Simulation summary

Crystal & Symmetry & Case & experiment & Functional & Remark & Result \\
\hline
molybdenum ruthenium silicide MoRu$_2$Si & P4/mmm & (110) facet, 8.1 Å thick film & - & DFT-PBEsol & - & surface energy 2.71 J/m2 \\
Ru$_2$NiGeSi$_2$ & P4/mmm & - & - & MACE-MPA-0 (machine-learned potential) & - & volume 12.5 Å³/atom \\
Hf3Fe8Ga & Cm & neutral Fe vacancy (site 2 of 4), 36-atom cell & - & MS1 & - & density of states within about 0.4 eV of the Fermi level 0.757 states/eV per atom; spin polarisation near the Fermi level -19.43 %; net spin moment of the cell 40.97 μB; largest spin moment on one atom 2.253 μB \\
ThNAt & P4/nmm & sheet, 2L & - & HSE06+D3(BJ) & - & computed smallest direct gap 3.634 eV; hole mass (harmonic mean over directions) 0.352 m_e \\
yttrium zirconium indium carbide Y$_2$ZrInC & P4/mmm & Cd-for-In substitution (CdIn), substituted fraction x = 1/6 & - & MACE-MPA-0 (machine-learned potential) & - & substitution energy 0.88 eV \\
Y2PtIn & P4/mmm & - & - & DFT-PBEsol & - & formation energy -0.86 eV/atom \\
scandium gallium aluminum oxide ScGa$_2$AlO$_6$ & C2/c & (001) facet, 10.3 Å thick film & - & DFT-HSE06 & - & electron affinity 3.31 eV \\
intermetallic Mg$_3$Pd$_2$Ag$_3$ (10$\bar{1}$0) & P$\bar{6}$2m & 12.6 Å thick film & - & mBEEF & - & work function 4.04 eV \\
intermetallic PtNiAl$_2$ (110) & Fm$\bar{3}$m & 6.3 Å thick film & - & DFT-PBEsol & - & density of states within about 0.2 eV of the Fermi level 0.420 states/eV per atom \\
ordered MoS$_{1.75}$Te$_{0.25}$ & P3m1 & neutral vacancy on the Mo sublattice (VMo) (site 4 of 4), supercell size: 36 atoms & - & DFT-r2SCAN & doubtful & net spin moment of the cell 0.320 μB; largest spin moment on one atom 0.085 μB \\
YNbO$_4$ (yttrium orthoniobate) & P2/c & neutral Nb self-interstitial (Nb$_\text{i}$), supercell size: 24 atoms & undoped YNbO4 (C2/c): band gap = 4.1 eV (powder, absorption edge and luminescence excitation) & HSEsol & - & computed widest gap near the Fermi level 2.665 eV; computed gap between filled and empty levels 1.002 eV; net spin moment of the cell 1 μB; largest spin moment on one atom 0.221 μB \\
intermetallic Ta$_2$Co (100) & I4/mcm & 9.1 Å thick film & - & DFT-r2SCAN & - & work function 3.64 eV \\